{"formula": "C₂H₁₀N₂O₁₂S₄Zn₃", "sg": "C2/c", "experimental value": "volume = 10.87 Å³/atom (296 K, diffraction)", "xc": "r2SCAN+rVV10", "volume [Å³ per atom]": 10.5}
{"formula": "Cl₆CrInRb", "sg": "C2", "xc": "r2SCAN+U+rVV10", "volume [Å³ per atom]": 29.5}
{"formula": "ScCuSn", "sg": "F-43m", "xc": "DFT (r2SCAN)", "volume [Å³ per atom]": 19.8}
{"formula": "AlCuF₆Ni", "sg": "P3̄1c", "xc": "r2SCAN+U", "volume [Å³ per atom]": 11.4}
{"formula": "K₃Pa₂Se₆Tl", "sg": "C2/m", "xc": "r2SCAN+rVV10", "volume [Å³ per atom]": 31.2}
{"formula": "AlBiCl₄Te", "sg": "I4̄", "experimental value": "volume = 30.81 Å³/atom (diffraction)", "xc": "r2SCAN+rVV10", "volume [Å³ per atom]": 30.5}
{"formula": "FeHfO₆Sr₂", "sg": "Fm3̄m", "xc": "r2SCAN+U", "volume [Å³ per atom]": 12.6}
{"formula": "GaNbPd₂", "sg": "P4/mmm", "xc": "DFT (r2SCAN)", "volume [Å³ per atom]": 15.2}
{"formula": "GaNiPt₆", "sg": "P4/mmm", "xc": "DFT (r2SCAN)", "volume [Å³ per atom]": 14.7}
{"formula": "BaF₁₁Tc₂", "sg": "I4/mcm", "xc": "DFT (r2SCAN)", "volume [Å³ per atom]": 17.0}
{"formula": "BaN₆Zr₄", "sg": "Cmcm", "xc": "DFT (r2SCAN)", "volume [Å³ per atom]": 13.9}
{"formula": "Ag₈Se", "sg": "I4/mmm", "xc": "DFT (r2SCAN)", "volume [Å³ per atom]": 17.8}
{"formula": "Ba₂CsF₁₁Ti₂", "sg": "I4̄m2", "xc": "r2SCAN+U", "volume [Å³ per atom]": 17.9}
{"formula": "CHfNbSn", "sg": "P6₃mc", "xc": "DFT (r2SCAN)", "volume [Å³ per atom]": 16.5}
{"formula": "F₈HfLi₂Pb", "sg": "I4̄", "xc": "DFT (r2SCAN)", "volume [Å³ per atom]": 12.4}
{"formula": "MnMo₈Nb₂", "sg": "C2/m", "xc": "DFT (r2SCAN)", "volume [Å³ per atom]": 15.8}
{"formula": "cubic KCdF3", "sg": "Pm-3m", "experimental value": "KCdF3 (Pnma): volume = 16.13 Å³/atom (diffraction)", "xc": "DFT (r2SCAN)", "volume [Å³ per atom]": 16.9}
{"formula": "PbYCuS3", "sg": "Pnma", "xc": "DFT (r2SCAN)", "volume [Å³ per atom]": 21.8}
{"formula": "Pt₅RhTe₁₂", "sg": "C2/m", "xc": "r2SCAN+rVV10", "volume [Å³ per atom]": 26.1}
{"formula": "Ta5RuRh4", "sg": "P4/mmm", "xc": "DFT (r2SCAN)", "volume [Å³ per atom]": 15.7}
{"formula": "GeO₅PuTl", "sg": "P1̄", "xc": "DFT (r2SCAN)", "volume [Å³ per atom]": 15.3}
{"formula": "TlHSeO3", "sg": "P-1", "xc": "DFT (r2SCAN)", "volume [Å³ per atom]": 15.4}
{"formula": "AuPd₃Sb₆Sn₂", "sg": "R3̄", "xc": "DFT (r2SCAN)", "volume [Å³ per atom]": 23.7}
{"formula": "V4P3", "sg": "C2/m", "xc": "DFT (r2SCAN)", "volume [Å³ per atom]": 13.4}
{"formula": "TmHO", "sg": "F-43m", "xc": "DFT (r2SCAN)", "volume [Å³ per atom]": 11.5}
{"formula": "VWFe2", "sg": "P4/mmm", "xc": "DFT (r2SCAN)", "volume [Å³ per atom]": 13.1}
{"formula": "CrO(AsO4)", "sg": "P21/c", "xc": "r2SCAN+U+rVV10", "volume [Å³ per atom]": 11.1}
{"formula": "Cl₈Nb₃", "sg": "R3̄m", "xc": "r2SCAN+rVV10", "volume [Å³ per atom]": 22.0}
{"formula": "Ga₂MgPt₂", "sg": "Pmmn", "xc": "DFT (r2SCAN)", "volume [Å³ per atom]": 16.7}
{"formula": "LaPt2Ge2", "sg": "P21/m", "xc": "DFT (r2SCAN)", "volume [Å³ per atom]": 19.5}
{"formula": "MoNbPdTi", "sg": "P4mm", "xc": "DFT (r2SCAN)", "volume [Å³ per atom]": 16.2}
{"formula": "Cl₅GaK₄", "sg": "I4/m", "xc": "r2SCAN+rVV10", "volume [Å³ per atom]": 29.6}